Simulation summary

| formula | space group | system | functional | mean atomic volume [Å^3/atom] | measured |
|---|---|---|---|---|---|
| ordered Ba0.75Ca0.25ZnGe | C2/m, no. 12 | - | HISS | 26 | - |
| wurtzite GaP | - | -0.75% biaxial strain in the (11-20) plane | PET-MAD-S 1.6 (machine-learned potential) | 20 | unstrained GaP (F-43m): volume 20.24 Å³/atom (diffraction) |